Simulation summary

[PBE] C11b Ti2Pd: theoretical energy band gap = 0.00 eV
[HSE06] rutile magnesium fluoride, at p = 3 GPa: theoretical energy band gap = 9.60 eV; vs experiment: MgF2 (P42/mnm) at ambient pressure: optical gap = 11.8 eV (single crystal)
[HSEsol] zinc-blende cadmium selenide (space group F-43m): theoretical energy band gap = 1.44 eV; vs experiment: band gap = 1.7 eV (sphalerite, 300 K, direct)
[HSE06@PBE] magnesite (magnesium carbonate) (space group R-3c): theoretical energy band gap = 7.17 eV
[HSE06@PBE] CdCN2 (space group R-3m): theoretical energy band gap = 3.54 eV
[PBE] AlIn3 (space group Pm-3m): theoretical energy band gap = 0.00 eV
[r²SCAN] hexagonal close-packed strontium: theoretical energy band gap = 0.00 eV; vs experiment: Sr (fcc, Fm-3m): band gap = 0 eV (a metal, no gap)
[GW (G0W0@PBE)] half-Heusler TiPdGe: theoretical energy band gap = 0.82 eV
[PBEsol0] K2AuP (space group Cmcm): theoretical energy band gap = 1.97 eV
[PBE] Al2SbP (space group P-4m2): theoretical energy band gap = 0.64 eV
[r²SCAN] cubic boron phosphide: theoretical energy band gap = 1.40 eV; vs experiment: band gap = 2.0 eV (298 K)
[PBE] HgCdSe2 (space group R3m): theoretical energy band gap = 0.00 eV
[LDA] cubic boron arsenide, +1.5% [111] uniaxial strain: theoretical energy band gap = 1.29 eV; vs experiment: unstrained BAs (zincblende, F-43m): band gap = 1.82 eV
[WC] cubic lanthanum dihydride, -1.5% biaxial (001) strain at constant perpendicular cell length: theoretical energy band gap = 0.00 eV; vs experiment: unstrained LaH2 (Fm-3m): band gap = 0 eV (a metal, no gap)
[PBE+D4] Ga2AlPSb2 (space group I-4m2): theoretical energy band gap = 0.48 eV
[WC] perovskite KMgF3 (space group Pm-3m): theoretical energy band gap = 7.16 eV